DFT results

crystal	space group	method	atomic volume [Å³/atom]	experimental value
tetragonal moly disilicide	-	RPBE	13.8	volume 13.42 Å³/atom (diffraction)
Er-211 (Er-211)	-	PBE0	13.3	volume 13.40 Å³/atom (diffraction)
La2Zr2O7	Fd-3m	HSE06+D3	13.9	volume 14.26 Å³/atom (diffraction)
GGG (GGG)	-	r²SCAN0	11.7	volume 11.87 Å³/atom (diffraction)
Heusler Ni2VGa	-	DFT-LDA	11.3	volume 12.23 Å³/atom (diffraction)
Bi2CdS4	C2/m	BEEF-vdW	26.4	-
hcp thallium metal	-	hybrid DFT (HSE06)	30.2	volume 28.04 Å³/atom (5 K, diffraction)
rhombohedral lanthanum aluminum oxide	#167	revTPSS	10.9	volume 10.85 Å³/atom (diffraction)
Cs3Cu2I5	#62	MS2	43.3	volume 42.57 Å³/atom (diffraction)
EuCdGeS4	#40	optB88-vdW	23.9	-
niobium tin carbide MAX phase	-	DFT (PBEsol)	15.6	-
HoPt3	#221	r²SCAN+D3	16.7	volume 16.71 Å³/atom (diffraction)
Na3WO4Cl	#129	AM05	17.1	volume 16.83 Å³/atom (293 K, diffraction)
D022 VNi3	I4/mmm	r²SCAN+D4	10.8	volume 11.31 Å³/atom (diffraction)
Li2PbGeS4	#121	HSEsol	20.1	-
dipotassium sulfide	#225	rVV10	33.5	volume 33.65 Å³/atom (diffraction)
Zn3P2S8	P-4n2	DFT (PBE)	22.1	volume 21.31 Å³/atom (diffraction)
monoclinic CuMnO2	-	PBE+D3	11.4	volume 11.38 Å³/atom (diffraction)
caesium bismuth bromide	#164	revPBE	47.0	volume 38.79 Å³/atom (diffraction)
EuVO4	I41/amd	optB86b-vdW	14.1	-
A15 V3Ir	-	DFT (PBE)	13.7	volume 13.70 Å³/atom (diffraction)
Ni3P	I-4	DFT (PBE)	11.0	volume 10.98 Å³/atom (diffraction)
zinc-blende indium(III) arsenide	-	revTPSS	28.5	volume 27.79 Å³/atom (diffraction)
Heusler Ru2MnGe	-	r²SCAN+D3	13.1	-